PdSi₁₅C₁₆ in I4̄2m, No. 121 was studied in r²SCAN, where its maximum local magnetic moment equals 0.38 Bohr magnetons, its saturation magnetisation μ_0M_s equals 0.00 T and its energy gain of the FM state over the most stable alternative spin configuration equals -16 meV per magnetic atom. Within HSE06+D3, VSCl in Pmmn is found to have a maximum local magnetic moment of 1.75 Bohr magnetons and a saturation magnetisation μ_0M_s of 0.40 T. Within r²SCAN, CrTiTaO6 in P42nm is found to have a maximum local magnetic moment of 2.39 Bohr magnetons, a saturation magnetisation μ_0M_s of 0.00 T and an energy gain of the FM state over the most stable alternative spin configuration of -5 meV per magnetic atom. Mn5Ge2Si in Cmcm was studied in r²SCAN, where its maximum local magnetic moment equals 3.38 Bohr magnetons, its saturation magnetisation μ_0M_s equals 1.59 T, its abs(P(EF)) equals 20 % and its energy gain of the FM state over the most stable alternative spin configuration equals 22 meV per magnetic atom. grattarolaite (Fe₃O₃(PO₄)) was studied in r²SCAN+U, where its maximum local magnetic moment equals 3.85 Bohr magnetons, its saturation magnetisation μ_0M_s equals 0.00 T and its energy gain of the FM state over the most stable alternative spin configuration equals -171 meV per magnetic atom. In the lab, it shows an ordered moment of 4.14 μB (for Fe, at 4.5 K, by neutron diffraction, on a powder). Within r²SCAN, Hf₄CoN₂ in Cmcm, No. 63 (remark: the magnetic order is undecided) is found to have a maximum local magnetic moment of 0.78 Bohr magnetons, a saturation magnetisation μ_0M_s of 0.00 T, an abs(P(EF)) of 0.00 % and an energy gain of the FM state over the most stable alternative spin configuration of -1 meV per magnetic atom. Within r²SCAN, CeThSi₄ in I4̄m2, No. 119 (remark: the magnetic order is undecided) is found to have a maximum local magnetic moment of 0.79 Bohr magnetons, a saturation magnetisation μ_0M_s of 0.00 T, an abs(P(EF)) of 0.00 % and an energy gain of the FM state over the most stable alternative spin configuration of -2 meV per magnetic atom. Within r²SCAN+rVV10, ZrTi2Ge in Cmcm is found to have a maximum local magnetic moment of 0.60 Bohr magnetons, a saturation magnetisation μ_0M_s of 0.00 T, an abs(P(EF)) of 0.00 % and an energy gain of the FM state over the most stable alternative spin configuration of -11 meV per magnetic atom. Within r²SCAN+rVV10, Sc₂Co in I4/mcm, No. 140 is found to have a maximum local magnetic moment of 0.83 Bohr magnetons, a saturation magnetisation μ_0M_s of 0.00 T and an abs(P(EF)) of 0.00 %. Co₇Ni₂ in P3̄1m, No. 162 was studied in r²SCAN, where its maximum local magnetic moment equals 2.04 Bohr magnetons, its saturation magnetisation μ_0M_s equals 1.72 T, its abs(P(EF)) equals 71 % and its energy gain of the FM state over the most stable alternative spin configuration equals 102 meV per magnetic atom. Fe₂CoSi in P4/nmm, No. 129 was studied in r²SCAN, where its maximum local magnetic moment equals 2.79 Bohr magnetons, its saturation magnetisation μ_0M_s equals 1.53 T, its abs(P(EF)) equals 26 % and its energy gain of the FM state over the most stable alternative spin configuration equals 112 meV per magnetic atom. When Fe2CoSi (F-43m) is measured, the saturation moment per atom is 1.3 μB (polycrystal, 1.8 K, SQUID magnetometry). Eu₄H₉ in I4/mmm, No. 139 was studied in r²SCAN, where its maximum local magnetic moment equals 6.53 Bohr magnetons, its saturation magnetisation μ_0M_s equals 1.84 T, its abs(P(EF)) equals 98 % and its energy gain of the FM state over the most stable alternative spin configuration equals 19 meV per magnetic atom.